Calculations on AlPd2Mg2 (#71) with r²SCAN yield a longest Al–neighbour distance in the first coordination sphere of 2.463 angstrom. With PET-OMat-S (machine-learned potential), we obtain for ordered Ga1.5Al0.5PBi (#160) a frequency of the lowest Γ-point optical mode (negative values denote imaginary frequencies) of 26.58 cm^-1. With PBEsol, we obtain for TiHfCN (#187) a frequency of the lowest Γ-point optical mode (negative values denote imaginary frequencies) of 73.74 cm^-1, an ab-plane electron-phonon resistivity at 300 K of 40.16 μΩ-cm, a phonon-limited electrical resistivity ρc at 300 K of 22.21 μΩ-cm, an electron-phonon mass enhancement parameter λ of 0.470 and an electronic mean free path at T = 300 K of 5.824 nm. Calculations on HfNa2Cs2Se3S (#1) with PET-OMAD-S (machine-learned potential) yield an enthalpy of formation of -1.3 eV per atom. Calculations on MgB2GeN4 (#121) (uniaxial [100] strain of -2.4%) with r²SCAN yield an atomic volume of 8 Å³ per atom. When HfS3 (monoclinic ZrSe3-type, P21/m) is measured, the smallest direct gap is 2.3 eV (nanostructure, UV-vis-NIR absorption). Calculations on HfS3 (#11) (uniaxial [010] strain of -4.5%) with DD-PBE0 yield a calculated direct band gap of 1.435 eV. With HSE06, we obtain for Rh7Ga (Fm-3m) (+2.4% uniaxial strain along [001], other dimensions held) a near-Fermi-level density of states (DOS, window half-width ≈ 0.2 eV) of 0.823 states/eV per atom, an E_strained − E_unstrained of 9.176 meV per atom and a σ (uniaxial, tension positive) of 8.835 GPa. With PBEsol, we obtain for ScZr4TiSi4 (P4/m) (remark: without LO-TO splitting) a maximum zone-center phonon frequency (no LO-TO splitting) of 413 cm^-1.